Calculated properties

formula & space group & case & functional & remark & result & lab value \\
\hline
MgCd3Te4 & P-4m2, no. 115 & constrained to the MgZn3Te4 lattice & TASK & - & electron effective mass 0.18 m_0 & - \\
Ca2PbO4 & I4/mmm & on the lattice of Ca2ZrO4 & DD-RSH-CAM & - & computed band gap 3.83 eV & Ca2PbO4 (Pbam): optical gap 2.94 eV (from a Tauc plot, at an unstated temperature, by diffuse reflectance, on a powder) \\
RbCrS2O8 & P-3, no. 147 & constrained to the KCrS2O8 lattice & HSE06 & doubtful & electron effective mass 6.74 m_0 & - \\
TaCrIrNi & Pmmm & - & PBEsol & - & bulk modulus B 277 GPa & - \\